{"compound": "GaTe", "system": "sheet, +1.5% biaxial strain in its plane", "method": "PBEsol", "average distance from each atom to its closest neighbor [angstrom]": 2.555, "thickness t measured between outermost atomic centres [angstrom]": 4.917, "shortest bond length from Te to its first coordination sphere [angstrom]": 2.681, "longest Te bond length in the first coordination shell [angstrom]": 2.681}
{"compound": "L10 NiPt", "method": "PBEsol", "V/N [Å^3/atom]": 12.8}
{"compound": "4H-SiC", "space_group": "P63mc", "system": "-1.6% biaxial strain in the (0001) plane", "method": "revPBE", "V/N [Å^3/atom]": 10.4, "lab value": "unstrained SiC (24-layer polytype, R3m): volume = 10.37 Å³/atom (diffraction)"}
{"compound": "GaB3N3P", "space_group": "#25", "method": "MACE-MPA-0+D3(BJ) (machine-learned potential)", "enthalpy of formation [eV/atom]": -0.39}
{"compound": "HfZrSn2Se8", "system": "sheet, +2.4% uniaxial strain in its plane, at right angles to a shortest lattice vector", "method": "PBEsol", "remark": "doubtful", "vacuum work function [eV]": 5.80}
{"compound": "MgGePb2N4", "space_group": "Aem2", "method": "PBEsol", "electronic DOS in a window of about ±0.4 eV centered on the Fermi energy [states/eV per atom]": 0.274, "energy per atom referenced to the I-4 atomic arrangement [meV atom⁻¹]": 12.48}
{"compound": "NaAg3Cr2O6", "space_group": "#7", "method": "PBE+U", "highest spin magnetic moment among all atomic sites [μB]": 2.870}
{"compound": "Sn5SiGe6", "space_group": "#157", "system": "+2% biaxial strain in the (0001) plane, other dimensions held", "method": "PBE", "E(ε) − E(0) [meV atom⁻¹]": 8.221, "half-trace of the in-plane stress tensor (compression negative) [GPa]": 2.251}
{"compound": "Li4TiO4", "space_group": "#63", "system": "+1% uniaxial strain along [001], other dimensions held", "method": "PBE", "remark": "doubtful: the k-points may have missed a band edge, or a crossing of bands", "conduction-band effective mass [m_e]": 5.52}
{"compound": "SnSi7", "space_group": "P3m1", "system": "+1% biaxial strain in the (0001) plane", "method": "r2SCAN", "V/N [Å^3/atom]": 22.1}
{"compound": "WGeTi", "space_group": "#12", "method": "r2SCAN", "electronic DOS in a window of about ±0.2 eV centered on the Fermi energy [states/eV per atom]": 0.357}
{"compound": "GeSc2Se2Te2", "space_group": "Imm2", "method": "LDA", "remark": "doubtful", "longest Te bond length in the first coordination shell [angstrom]": 2.924}